Calculated properties

C24H16S2 (P21/c) by r²SCAN+D3(BJ)-ATM => harmonic average of the effective mass of holes over crystal directions 2.776 mₑ
Zn3Mg3Se5Te (P3m1) by PBEsol0 => calculated Eg 2.3 eV
Mg2PbSe2Te (Immm) by GGA-PBEsol => average electron effective mass 0.30 mₑ
PdPtSi2 (Fm-3m) by HSE => mean density of states in a window of roughly ±0.2 eV centred on EF 0.239 states/eV per atom, mean magnitude of the group velocity on the Fermi surface 11.63 10⁵ m/s
In2B2N3As (P3m1) by r²SCAN+rVV10 => mean density of states in a window of roughly ±0.2 eV centred on EF 0.192 states/eV per atom
Fr2AgCl6 (Fm-3m), at 6 GPa by MS2 => mean density of states in a window of roughly ±0.2 eV centred on EF 0.318 states/eV per atom
TaYN2O (P4mm), at 2.5 GPa by HSE => volumetric strain -5.777 %
Cu3Au-type Pt3V, at 3 GPa by r²SCAN => mean atomic volume 15 Å³ per atom; vs expt.: Pt3V (Pm-3m) at ambient pressure: volume = 14.49 Å³/atom (diffraction)